| compound | space group | case | measured | functional | volume [Å3/atom] |
|---|---|---|---|---|---|
| Ti2WIn | P4/mmm | +2% [110] uniaxial strain | - | optB86b-vdW | 17 |
| SrAg2Al3 | P6/mmm | - | - | HSE12 | 20 |
| Pb2Sn2Se2TeS | Cm | - | - | PBEsol | 28 |
| NbPtGa | F-43m | - | - | PET-OMAD-S (machine-learned potential) | 18 |
| Fe2GaB2 | Cmmm | - | - | HSE06 | 9 |
| Ti2MoPd | Fm-3m | - | - | r2SCAN | 15 |
| YLuCuO2 | I4mm | - | - | r2SCAN | 17 |
| Zr2Ag3 | P4/nmm | - | - | HSE12s | 19 |
| Nb2GaAl3 | R-3m | at p = 3 GPa | - | HSE06 | 15 |
| Cs2Al2P2S | C2/m | +2% (001) biaxial strain | - | HSE06 | 29 |
| Ge5Si2C | Cmm2 | - | - | PBEsol | 19 |
| BaAgGaSn2 | I4mm | - | - | HISS | 26 |
| Cu | Fm-3m | - | volume = 11.81 Å³/atom (diffraction) | r2SCAN+D3(BJ)-ATM | 11 |
| Y3NbRu4 | P4/mmm | - | - | r2SCAN | 19 |
| VCo | Pm-3m | - | - | LDA | 11 |
| Zn2SnSiN4 | I-4 | -2% biaxial strain in the (001) plane | - | LDA | 11 |